According to r²SCAN+rVV10, orthorhombic LaSnBi in Cmcm, no. 63 has a density of 8.31 g/cm³, an energy above competing phases of 5 meV/atom, a cohesive energy of 4.28 eV/atom and a states at Fermi level of 0.34 per eV per atom.

At the r²SCAN+U level, monoclinic Cu5Mn7O16 in C2/m, no. 12 shows an energy of formation of -1.5 eV/atom.

According to r2SCAN, weberite-type La3TaO7 has a bulk modulus of 131 GPa.

According to r²SCANh, CuHg2BS4 in I-4 has a volume of 19 Å³/atom.

According to r²SCAN+DMFT at 600 K with no U on the anions and a fixed double counting, monoclinic RbMn2Se4 in P2/m, no. 10 (double counting: fixed, bands: r2scan, kelvin: 600) has a resistivity's change with a tenth of the assumed scattering rate of 7 %, a paramagnet's power factor at 600 K by DMFT of 5.0 μW/(cm K²) and a paramagnet's electronic thermal conductivity at 600 K by DMFT of 2.1 W/(m K).

At the r2SCAN level, the trigonal Ca2Ga3Ge (10-12) surface in P3m1, no. 156 shows a surface energy of 0.8 J/m2.

According to r2SCAN, trigonal PtAg2 in P-3m1, no. 164 has a net moment of 0.0 μB/atom.

According to r2SCAN, tetragonal CaZrV2O8 in I-4m2, no. 119 has a density of 3.97 g/cm³, an energy above competing phases of -11 meV/atom and a cohesive energy of 6.39 eV/atom.

At the r²SCAN+rVV10 level, delafossite LuAgO2 in R-3m shows an energy of formation of -2.5 eV/atom.

At the r2SCAN level, the tetragonal TaMo2Be2 (111) surface in P4/mbm, no. 127 shows a work function of 4.5 eV.

According to HSE06, Ca5Ta4O15 in P-3c1 has a calculated least direct gap of 5.36 eV, a density of 6.48 g/cm³ and an energy above competing phases of 7 meV/atom.

At the r²SCAN+rVV10 level, Ce3SbTe2 in P-3m1 shows a density of 6.66 g/cm³, an energy above competing phases of 13 meV/atom, a cohesive energy of 5.07 eV/atom and a states at Fermi level of 0.85 per eV per atom.

At the HSEsol level, rhombohedral Mg2TeSe in R3m, no. 160 shows a volume of 29 Å³/atom.

At the r2SCAN level, orthorhombic Dy2Ni3Ga5 in Ibam, no. 72 (remark: 4f moments left out; the magnetic order is undecided) shows a largest atomic moment of 0.24 μB, a magnetisation of 0.00 T, a size of the spin polarisation at Fermi level of 0.00 % and a lead of parallel spins over the best other order of -1 meV per magnetic atom.

According to G₀W₀@r²SCAN, SrBi2 in Cmcm (start: r²SCAN) has a lifetime of electrons at 2 eV by G0W0 of 8.2 fs, an inelastic mean free path of electrons at 2 eV by G0W0 of 5.9 nm, a lifetime of holes at 2 eV by G0W0 of 5.7 fs, an inelastic mean free path of holes at 2 eV by G0W0 of 2.8 nm and an inelastic mean free path of electrons at 5 eV by G0W0 of 1.3 nm.

According to MPB, on r²SCAN with the gap of HSE06, trigonal strontium magnesium tantalate in P-3m1, no. 164 has a shortest wavelength at which a waveguide's dispersion is anomalous of 604 nm.

At the r²SCANh level, orthorhombic bismuth metasilicate in Cmc21, no. 36 shows a calculated least direct gap of 4.04 eV, a calculated band gap with spin-orbit coupling of 3.70 eV, a density of 7.87 g/cm³ and an energy above competing phases of 14 meV/atom.

At the Boltzmann equation in r²SCAN+U+rVV10 level, orthorhombic CaO3 in Aea2, no. 41 shows a share of the lattice thermal conductivity that is tunnelling between modes at 300 K by the Boltzmann equation in r2SCAN+U of 13.22 %, a lattice thermal conductivity in its worst direction at 300 K by the Boltzmann equation in r2SCAN+U of 2.80 W/(m K), a ratio of the best direction's lattice thermal conductivity to the worst's at 300 K by the Boltzmann equation in r2SCAN+U of 1.18, a mean width of the phonons, as a share of their frequency, at 300 K by the Boltzmann equation in r2SCAN+U of 5.66 % and a mean lattice thermal conductivity in r2SCAN+U with dispersion forces at 300 K of 3.12 W/(m K).

According to vdW-DF3-opt2, Sc3AsTe2 in R-3m has a net moment of 0.0 μB/atom.

According to Meep, on r²SCAN+U with the gap of HSE06, triclinic V4Mo2O13 in P1, no. 1 has a wire-grid extinction ratio at 365 nm of 4.9 dB and a wire-grid transmittance at 365 nm of 79 %.

At the r2SCAN level, orthorhombic Ti3Si4 in Cmcm, no. 63 shows a shear modulus of 85 GPa and a Young's modulus of 212 GPa.

At the r²SCAN+rVV10 level, HfPtSn in F-43m shows an energy of formation of -1.1 eV/atom.

At the r2SCAN level, orthorhombic Pt2AuZn4 in Cmmm, no. 65 shows a density of 12.72 g/cm³, an energy above competing phases of 13 meV/atom, a cohesive energy of 3.41 eV/atom and a states at Fermi level of 0.25 per eV per atom.

According to Boltzmann equation in the hybrid HSE06, SrCa2O3 in P-3m1 has a share of the lattice thermal conductivity that is tunnelling between modes at 300 K by the Boltzmann equation in HSE06 of 3.03 %, a ratio of the best direction's lattice thermal conductivity to the worst's at 300 K by the Boltzmann equation in HSE06 of 1.18, a lattice thermal conductivity in its worst direction at 300 K by the Boltzmann equation in HSE06 of 7.80 W/(m K), a mean width of the phonons, as a share of their frequency, at 300 K by the Boltzmann equation in HSE06 of 2.19 %, a mean lattice thermal conductivity at 300 K by the Boltzmann equation in HSE06 of 8.71 W/(m K) and a mean lattice thermal conductivity in HSE06 at 300 K in grains of 20 nm of 4.02 W/(m K).

At the PBEsol level, tetragonal TlLa4Se3 in I4/mmm, no. 139 shows a volume of 29 Å³/atom.

According to Kwant, on bands from HSE06 with spin-orbit coupling, AgGaO2 in Pna21 has a peak forward tunnelling current of -2.7 log₁₀ of A/cm², a tunnelling resistance at zero bias of 0.69 log₁₀ of Ω cm² and a tunnelling current at a reverse bias of 0.3 V of 1.8 log₁₀ of A/cm².

According to r²SCAN+rVV10, tetragonal Tl4Pb4Sn in I4/mmm, no. 139 has a bulk modulus of 40 GPa.

According to HSE06, orthorhombic MnPd3O6 in Cmmm, no. 65 (temperature: 300) (remark: without scattering by spins) has a lattice thermal conductivity in its best direction at 300 K by the Boltzmann equation in HSE06 of 31.70 W/(m K), a mean lattice thermal conductivity with one isotope of each element at 300 K by the Boltzmann equation in HSE06 of 26.16 W/(m K), a lattice thermal conductivity along a at 300 K by the Boltzmann equation in HSE06 of 25.36 W/(m K), a lattice thermal conductivity along b at 300 K by the Boltzmann equation in HSE06 of 19.02 W/(m K) and a lattice thermal conductivity along c at 300 K by the Boltzmann equation in HSE06 of 31.70 W/(m K).

According to r²SCAN+rVV10, the tetragonal ZrW4O12 (301) surface in I4/mmm, no. 139 has a surface energy of 1.2 J/m2.

At the vdW-DF3-opt2 level, orthorhombic lead(II) selenide in Cmcm, no. 63 shows a volume of 29 Å³/atom. Experimentally, PbSe (Fm-3m) has a volume of 28.67 Å³/atom (298 K, diffraction).

At the r2SCAN level, hexagonal Zr5GaSn3 in P63/mcm, no. 193 shows a bulk modulus of 115 GPa.

At the AMSET without the carriers' screening of phonons (r²SCAN's bands fitted to HSE06's, with spin-orbit coupling) level, wurtzite-derived Mg2SbN3 shows a share of polar phonons in the pure crystal's scattering of holes at 600 K of 76 %, a ratio of the best axis's peak power factor with holes at 600 K by AMSET to the worst axis's at that doping of 4.3, a peak power factor with holes at 600 K by AMSET along the best axis of 7.4 μW/(cm K²), a conductivity with 10¹⁹ holes per cm³ at 600 K by AMSET of 8 S/cm and a mobility with 10¹⁹ holes per cm³ at 600 K by AMSET of 5 cm²/(V s).